Calculated properties

According to GGA-PBEsol, a hafnium substitutional on molybdenum (8-fold site) in tetragonal V4Mo3Co (P4/mmm, #123) (1 of 12 replaced) has a mean density of states in a window of roughly ±0.4 eV centred on E_F of 0.997 states/eV per atom, a spin polarization near E_F of 7.03 % and a largest local spin magnetic moment μ_spin of 0.857 μ_B.
At the sX-LDA level, a hexagonal NaSrBi(10-10) slab (P-62m, #189) (14.4 Å slab) shows a calculated minimum vertical band gap of 0.378 eV.
At the SCAN level, Hf4TaNb2C7 (Cm) (remark: doubtful: it includes the strain energy of another functional's geometry) shows an enthalpy of mixing ΔH_mix from the C2/m end members Hf4Nb3C7 and Hf4Ta3C7 of -0.948 meV atom⁻¹.
According to r²SCAN, a neutral vacancy on the strontium sublattice in orthorhombic Ba3Sr (Cmcm, #63) (32 atoms per supercell) has a mean density of states in a window of roughly ±0.4 eV centred on E_F of 1.498 states/eV per atom.
According to r²SCAN+D3(BJ)-ATM, an orthorhombic LiCaBi(100) slab (Pnma, #62) (15.4 Å slab) has an ionization energy of 3.48 eV.
According to HSE, a tin substitutional on germanium (site 1 of 2) in monoclinic ScGeSbTe4 (Cm, #8) (doped with 25% tin) (remark: doubtful: the cells may differ in a second way, such as a distortion that only some of them made, so their differences needn't come from the stated change) has a calculated widest band gap in the vicinity of the Fermi level of 0.644 eV and a calculated occupied-unoccupied gap of 0.644 eV.
At the HSE level, orthorhombic MgHgS2 (Pna2_1, #33) shows an a of 7.110 Å, a cell length b of 8.171 Å, a unit-cell parameter c of 6.676 Å, a ρ_calc of 4.949 g/cm3, a mean nearest-neighbour (NN) spacing of 2.477 Å and a shortest interatomic distance d_min of 2.449 Å.
According to HSE, a calcium substitutional on potassium in tetragonal CsKIn2Pb2 (P4mm, #99) (1 of 4 replaced) (remark: doubtful) has an energy of substitution of -0.34 eV.
At the HSE level, the (110) surface of NiAl4 (I4/mmm) (7.8 Å film) (remark: doubtful) shows a mean density of states in a window of roughly ±0.2 eV centred on E_F of 0.469 states/eV per atom.
At the HISS level, a trigonal Cd2ZnSe3(11-20) slab (P3m1, #156) (10.5 Å slab) shows an ionization energy of 6.55 eV.
According to PET-OMat-S (machine-learned potential), tetragonal Rb2PBr5 (I4mm, #107) has a heat of formation of -1.19 eV per atom.
At the SCAN level, a tetragonal SrH4N2(001) slab (I4_1/amd, #141) (13.6 Å slab) shows an electron affinity χ of 1.66 eV.
According to GGA-PBEsol, a neutral O vacancy (next to 1 Ir) in Sc2IrInO8 (Cmmm) (24-atom cell, from the pure elements) has an E_form of 2.05 eV.
At the r²SCAN level, a cubic ScMnRh2(110) slab (Fm-3m, #225) (6.5 Å slab) shows a mean density of states in a window of roughly ±0.2 eV centred on E_F of 0.600 states/eV per atom, a spin polarization near E_F of -13.14 % and a largest local spin magnetic moment μ_spin of 4.268 μ_B.
At the GGA-PBEsol level, monoclinic NaNiO2 (P2_1/c, #14) shows a mean density of states in a window of roughly ±0.2 eV centred on E_F of 0.199 states/eV per atom, a spin polarization near E_F of 94.71 % and a largest local spin magnetic moment μ_spin of 0.721 μ_B. As measured, NaNiO2 (monoclinic Jahn-Teller distorted layered structure, C2/m) has an ordered moment of 1 μB (powder, for Ni, neutron diffraction).
According to HSE, orthorhombic InGaAs2 (Cmmm, #65) has a calculated band gap of 0.68 eV. As measured, Ga0.5In0.5As (alloy) has a band gap of 0.8 eV (polycrystal, 100 K, direct, n = 5e16 to 2.5e18 cm-3, photoconductivity).